First-principles data

Compound; Symmetry; Case; experimental value; Method; Volume [Å³ per atom]
Ge3Si13; Pm; -0.75% biaxial strain in the (001) plane; -; PET-OMat-S (machine-learned potential); 20.7
Al2BaHfO6; No. 155; at 6 GPa; -; PBE; 10.8
C2Li2MnO6; No. 14; -; -; PBE+U; 13.7
InN2Sc; No. 31; +0.8% uniaxial strain along [001]; -; PBEsol; 14.8
Se; No. 152; -3% biaxial strain in the (0001) plane; unstrained Se (P3121): volume 27.26 Å³/atom (diffraction); PBE+D3(BJ); 23.4
AlB2N3; No. 8; -1% uniaxial strain along [001]; -; PBE; 8.8
ZnSnO3; R3c; -; -; PBE+D3(BJ); 11.6
CNNb2; No. 156; +2.4% uniaxial strain along [1-100]; -; PBEsol; 13.4
BaCa2PbO; P4/mmm; +0.5% biaxial strain in the (100) plane; -; PBE; 27.5
Ge3Si7; No. 44; +1.6% biaxial strain in the (001) plane; -; GFN1-xTB (tight binding); 23.0
HfNbO8Zr2; No. 115; -; -; PBEsol; 10.8
AlBAs2; P-4m2; -; -; PBE+D3(BJ); 18.1